{"formula": "GaAl2BP4", "sg": "Pmm2", "case": "at 4.5 GPa", "xc": "DFT (LDA)", "calculated direct gap E_g,dir [eV]": 0.772}
{"formula": "BaCaIn2AsP", "sg": "C2/m", "xc": "GW (G₀W₀@r2SCAN)", "calculated direct gap E_g,dir [eV]": 0.672}
{"formula": "Rb2I2BrCl", "sg": "Cm", "case": "[001], [010] shear strain component = +3.38%", "xc": "DFT-r2SCAN", "calculated direct gap E_g,dir [eV]": 2.305}
{"formula": "SrLa2SnO6", "sg": "R-3", "xc": "DFT (LDA)", "calculated direct gap E_g,dir [eV]": 4.130}
{"formula": "pseudocubic Si3P4", "sg": "P-43m", "case": "under biaxial strain of -1.5% in the (110) plane", "xc": "PBE0-1/3", "calculated direct gap E_g,dir [eV]": 1.979}
{"formula": "half-Heusler ScRhTe", "xc": "DFT (LDA)", "calculated direct gap E_g,dir [eV]": 0.685}
{"formula": "2H-ZnS", "case": "[0001], [1-100] shear strain component = +1.5%", "measured": "unstrained ZnS (2H, P63mc): band gap 3.91 eV (2 K, gap at Gamma)", "xc": "DFT-HSE06", "calculated direct gap E_g,dir [eV]": 3.442}
{"formula": "ZnGa2GeN4", "sg": "Pmm2", "case": "lattice fixed to that of ZnGa2SnN4", "measured": "unstrained ZnGa2GeN4 (alloy, P63mc): band gap 3.02 eV", "xc": "PBE0", "calculated direct gap E_g,dir [eV]": 2.091}
{"formula": "Cs4Cu4Te3Se", "sg": "Cm", "xc": "GW (G₀W₀@PBEsol)", "calculated direct gap E_g,dir [eV]": 2.457}
{"formula": "GeSi7", "sg": "P-4m2", "case": "uniaxial [001] strain of -1.5%", "xc": "HSEsol", "calculated direct gap E_g,dir [eV]": 0.968}
{"formula": "KMgZnBO3Br2", "sg": "R3", "xc": "DFT-r2SCAN", "calculated direct gap E_g,dir [eV]": 4.859}
{"formula": "IO2F", "sg": "Cc", "case": "(010) biaxial strain, ε_∥ = +3%, ε_⊥ = 0", "xc": "DD-r2SCANH", "calculated direct gap E_g,dir [eV]": 4.593}
{"formula": "Al3As2Sb", "sg": "I-4m2", "case": "under biaxial strain of +2.25% in the (110) plane", "xc": "mTASK", "calculated direct gap E_g,dir [eV]": 2.512}
{"formula": "half-Heusler HfPtGe", "xc": "DD-PBE0", "calculated direct gap E_g,dir [eV]": 1.581}
{"formula": "MgCdZn4Te6", "sg": "P3m1", "xc": "MS2", "calculated direct gap E_g,dir [eV]": 1.222}
{"formula": "InGaB4N6", "sg": "Cm", "xc": "DFT-HSE06", "calculated direct gap E_g,dir [eV]": 1.933}
{"formula": "ScIn2N3", "sg": "P-3m1", "case": "(0001) biaxial strain, ε_∥ = -1.5%, ε_⊥ = 0", "xc": "GW (G₀W₀@HSE06)", "calculated direct gap E_g,dir [eV]": 2.445}
{"formula": "HfIrBi", "sg": "F-43m", "case": "lattice fixed to that of HfCoBi", "xc": "DFT-r2SCAN", "calculated direct gap E_g,dir [eV]": 0.852}
{"formula": "In3GaP3Sb", "sg": "R3m", "case": "uniaxial [1-100] strain of +1.5%", "xc": "DFT-HSE06", "calculated direct gap E_g,dir [eV]": 0.644, "strain-induced change in total energy [meV atom⁻¹]": 1.766, "axial stress under uniaxial loading (tensile positive) [GPa]": 1.433}
{"formula": "Cs3TaO2S2", "sg": "Imm2", "xc": "DFT-HSE06", "calculated direct gap E_g,dir [eV]": 4.049}
{"formula": "α-quartz GeO2", "sg": "P3121", "case": "[1-100], [11-20] shear strain component = +6.75%", "measured": "unstrained GeO2 (hexagonal, quartz type, P3121): band gap 6.6 eV", "xc": "QSGW", "calculated direct gap E_g,dir [eV]": 7.818}
{"formula": "wadsleyite (Mg2SiO4)", "sg": "Imma", "measured": "Mg2SiO4 (forsterite, Pnma): band gap 8.8 eV (298 K, approximate value)", "xc": "B3PW91", "calculated direct gap E_g,dir [eV]": 6.924}
{"formula": "Hf2GeN4", "sg": "P-3m1", "xc": "DFT-HSE06", "calculated direct gap E_g,dir [eV]": 1.328}
{"formula": "skippenite (Bi2Se2Te)", "sg": "R-3m", "case": "at 3 GPa", "measured": "Bi2Se2Te (alloy, R-3m) at ambient pressure: band gap 0.25 eV (ARPES at 10-80 K)", "xc": "r2SCAN+rVV10", "calculated direct gap E_g,dir [eV]": 0.802}